First-principles data

the YNiSn(10-10) surface (space group P-62m) (18.7 Å thick) was studied in optPBE-vdW, where its E_vac − EF equals 3.50 eV. Within PET-OMAD-S (machine-learned potential), Mg2Au2Ag3 (space group C2/m) is found to have a formation enthalpy of -0.29 eV/atom. Within HSE06, a neutral Ta-on-Sn antisite in Ta2V3Sn (space group P63/mmc) (36-atom cell, from the pure elements) (remark: doubtful: it includes the strain energy of another functional's geometry) is found to have a defect formation enthalpy ΔHf of -0.50 eV. The point defect Bi(Sn) in ScPt9Sn2 (space group P4/mmm) (sublattice concentration 1/4) was studied in optB88-vdW (remark: doubtful: it includes the strain energy of another functional's geometry), where its substitution energy equals 1.57 eV. Within r2SCAN, Mg3Zn2CdS3Se3 (space group Cm) is found to have a formation enthalpy of -1.20 eV/atom. Sc2Cu3Ga (space group R-3m) was studied in SG4, where its electronic density of states near the Fermi level (within about 0.4 eV) equals 0.826 states/eV per atom. Within PBEsol, the (110) surface of Rb3CrH6 (space group Fm-3m) (12.3 Å film) is found to have an E_vac − E_VBM of 3.20 eV. Within SevenNet-0 (machine-learned potential), the neutral point defect V(Sn) (site 2 of 6) in Sn6GeSi5 (space group Pm) (24 atoms per supercell, pure elements as reference) is found to have a defect formation enthalpy ΔHf of 0.54 eV. Within HSE06+D3(BJ), the point defect P(O) (2-fold site) in CuSiO3 (space group Pmma) (sublattice concentration 1/18) (remark: not the ground state; doubtful) is found to have a theoretical largest eigenvalue gap in the neighborhood of the Fermi level of 1.466 eV. Measurements on undoped CuSiO3 (dehydrated dioptase, R-3) find a band gap of 3.52 eV (powder, 300 K, UV-VIS reflectance). Ta5W2 (space group R-3m) was studied in r2SCAN+SOC, where its electronic density of states near the Fermi level (within about 0.4 eV) equals 0.914 states/eV per atom. Within LDA, Fe5Pd7 (space group C2/m) (remark: doubtful: it includes the strain energy of another functional's geometry) is found to have a formation enthalpy of 0.05 eV/atom. The (11-20) surface of BaPdAs (space group P-6m2) (6.5 Å film) was studied in HISS, where its E_vac − EF equals 2.92 eV. Within r2SCAN, a (001)-oriented film of VW (parent-cubic {110} orientation, thickness of about 9 Å, with replacement of the outermost vanadium by chromium) is found to have an electronic density of states near the Fermi level (within about 0.2 eV) of 0.772 states/eV per atom. The (11-20) surface of CaAu3Zn3 (space group P63/m) (8.3 Å film) was studied in HSEsol, where its theoretical bandgap equals 0.00 eV. ordered In0.4Ga0.2Al0.4Sb (space group I-4m2) was studied in PET-OMAD-S+D3(BJ) (machine-learned potential), where its formation enthalpy equals -0.01 eV/atom. the ThNiAl(10-10) surface (space group P-62m) (18.0 Å thick) was studied in rVV10, where its electronic density of states near the Fermi level (within about 0.2 eV) equals 0.618 states/eV per atom. The neutral point defect H(i) in CrCo4 (space group C2/m) (30-atom simulation cell) was studied in r2SCAN (remark: doubtful: the cells may be in different spin or electronic states, so their differences needn't come from the stated change), where its electronic density of states near the Fermi level (within about 0.4 eV) equals 0.929 states/eV per atom, its spin polarisation of the electronic states near the Fermi level equals -53.37 %, its net spin magnetisation per cell equals 33.5 μ_B and its largest atomic spin magnetic moment equals 2.769 μ_B. Rh2AgSn4 (space group R-3m) was studied in PET-MAD-S 1.6 (machine-learned potential), where its formation enthalpy equals -0.30 eV/atom. Mg2Zr4In9Pb (space group Cm) (middle impurity pair) was studied in HSE06, where its electronic density of states near the Fermi level (within about 0.4 eV) equals 0.407 states/eV per atom. the ordered Cs0.5Rb0.5HCl2(100) surface (space group I422) (10.7 Å thick) was studied in LDA, where its theoretical bandgap equals 4.91 eV. the RuRhCoAl(11-20) surface (space group P3m1) (5.4 Å thick) was studied in r2SCAN+rVV10, where its electronic density of states near the Fermi level (within about 0.2 eV) equals 0.676 states/eV per atom, its spin polarisation of the electronic states near the Fermi level equals -17.97 % and its largest atomic spin magnetic moment equals 2.232 μ_B. ordered Cu2Si0.5Ge0.5 (space group Imma) was studied in LDA (remark: doubtful: it includes the strain energy of another functional's geometry), where its formation enthalpy equals 0.04 eV/atom. inverse Heusler Mn2CoGa (space group F-43m) was studied in PBEsol+DMFT, where its largest lasting magnetic moment of any d shell in the paramagnetic regime equals 2.586 μ_B and its instantaneous d-shell moment (maximum over sites) equals 2.984 μ_B. Fe6Pd8CoNi (space group Cmmm) was studied in SevenNet-l3i5 (machine-learned potential), where its Voigt–Reuss–Hill shear modulus equals 65.61 GPa, its Young's modulus (Voigt–Reuss–Hill average) equals 174.5 GPa, its frequency of the highest optical mode at Γ in the computed cell equals 281.5 cm⁻¹, its excess enthalpy over a mechanical mixture of I4/mmm Fe3Pd4Ni and I4/mmm Fe3Pd4Co equals 4.181 meV/atom, its Hill-averaged Poisson ratio equals 0.330 and its longitudinal wave speed cL in a polycrystal equals 5.117 km/s. Within rev-vdW-DF2, an ultrathin sheet of NbSnS2Se2 (space group C2/m) (layer count 1) is found to have an E_vac − EF of 5.71 eV. Within r2SCAN, the CoNiCu2(11-20) surface (space group R3m) (7.4 Å thick) is found to have an E_vac − EF of 4.35 eV. The neutral point defect V(Al) (site 1 of 3) in Ti4TaAl5 (space group P2/m) (30-atom simulation cell) was studied in PBEsol, where its electronic density of states near the Fermi level (within about 0.4 eV) equals 0.838 states/eV per atom. Within PBEsol, the point defect Ca(Ag) in L1₂-ordered Pt3Ag (sublattice concentration 1/8) is found to have a substitution energy of -1.99 eV. Within HSE06, the point defect Si(C) (next to 3 Hf, 1 Nb and 2 Ta) in Hf3Ta4NbC8 (space group P2/m) (sublattice concentration 1/16) (remark: doubtful: it includes the strain energy of another functional's geometry) is found to have a substitution energy of 4.01 eV. Within r2SCAN, Ge5Si7C4 (space group P1) is found to have an electronic density of states near the Fermi level (within about 0.4 eV) of 0.106 states/eV per atom. Within OFR2, LaPdGaAl (space group R3m) is found to have an electronic density of states near the Fermi level (within about 0.2 eV) of 0.641 states/eV per atom and a ⟨vF⟩ of 3.950 10⁵ m/s. Within PBEsol, the Ba2MgH6(111) surface (space group Fm-3m) (9.2 Å thick) is found to have a CBM depth below vacuum of 1.08 eV.